Calculated properties

CaSnZnSb2 (space group Cmc21) by HSE => E_f -0.40 eV/atom
ZrWSe4 (space group P2/m) by vdW-DF3-opt2 => E_f -0.78 eV/atom
TaIrSn (space group F-43m) by GGA-PBEsol => E_f -0.51 eV/atom
CaB2Te4 (space group Cccm) by GGA-PBEsol => E_f -0.22 eV/atom
Ca3Ag2Zn (space group Cmmm) by BEEF-vdW => E_f -0.30 eV/atom
LaBiO2S (space group P3m1) by r²SCAN => E_f -2.26 eV/atom
potassium niobate (space group R-3) by r2SCAN+D3(BJ) => E_f -2.76 eV/atom [expt.: KNbO3 (orthorhombic perovskite, Amm2): formation enthalpy = -1336 kJ/mol (powder, 298 K, oxide melt solution calorimetry with thermochemical cycle)]
In3Ga2P4Sb (space group R3m) by SCAN+rVV10 (remark: doubtful: it includes the strain energy of another functional's geometry) => E_f -0.23 eV/atom
Au2HgGeTe4 (space group I-42m) by vdW-DF => E_f 0.02 eV/atom
GeSb4STe6 (space group P-3m1) by rVV10 => E_f -0.16 eV/atom
Ru2Ge (space group Fm-3m) by PET-MAD-S 1.6 (machine-learned potential) => E_f 0.33 eV/atom
CuAlSe2 (space group P42/m) by r2SCAN+D3(BJ) (remark: doubtful: it includes the strain energy of another functional's geometry) => E_f -0.58 eV/atom